Hf3ZrP4I4 in P3m1 by PBE+D3(BJ) => volume 26.2 Å³/atom
Cd2TeSe in P-4m2 by LDA => volume 30.2 Å³/atom
O'3-NaNiO2 by PET-OMat-S (machine-learned potential) => volume 10.2 Å³/atom; vs observed: volume = 9.98 Å³/atom (diffraction)
In2GaAlN4 in Cm by PET-OMAD-S (machine-learned potential) => volume 13.2 Å³/atom